DFT results

According to DFT-LDA, hexagonal MoWS$_{2}$Te$_{2}$ (space group P-6m2) (remark: without LO-TO splitting) has a highest optical phonon frequency at Γ of 404 cm⁻¹.
At the MACE-MPA-0 (machine-learned potential) level, PbMg4Se5 (space group Imm2) (remark: without LO-TO splitting) shows a highest optical phonon frequency at Γ of 279 cm⁻¹.
According to PBE0@PBE, rhombohedral SrSbSe$_{3}$ (space group R-3) has a calculated E$_{gap}$ of 2.60 eV.
At the hybrid DFT (HSE06) level, matlockite PbFCl shows a calculated E$_{gap}$ of 4.55 eV. Experiment gives it an optical gap of 4.59 eV (single crystal, transmission edge).
According to hybrid DFT (HSE06), rhombohedral scandium fluoride (space group R-3c) (constrained to the InF$_{3}$ lattice) has a calculated lowest direct bandgap of 8.740 eV.
At the DFT (r2SCAN) level, orthorhombic Ge$_{3}$Si$_{5}$ (space group Cmm2) shows a mean atomic volume of 21.0 Å3/atom.
According to DFT-LDA, trigonal CoMgO$_{2}$ (space group P3m1) has a mean atomic volume of 11.3 Å3/atom.
According to HSE06@PBE, tetragonal barium aluminum tantalate (Ba$_{2}$AlTaO$_{6}$) (space group P4/mmm) (constrained to the Sr$_{2}$AlTaO$_{6}$ lattice) has a calculated lowest direct bandgap of 3.073 eV.
According to DFT (r2SCAN), tetragonal MgSnCdO$_{3}$ (space group P4mm) has a hole effective mass (harmonic mean over directions) of 0.671 m_e.
At the DFT (PBE) level, Hf2NbSiO8 (space group Cmm2) shows a calculated E$_{gap}$ of 0.00 eV.
According to MACE-MPA-0 (machine-learned potential), RuCoNiSi6 (space group P3m1) (+4.5% shear strain between [0001] and [1-100]) has an elastic strain energy of 3.769 meV per atom and a shear stress of 1.987 GPa.
According to rev-vdW-DF2, hexagonal GeBeSeTe (space group P-6m2) has a density of states within about 0.2 eV of the Fermi energy of 0.201 states/eV per atom.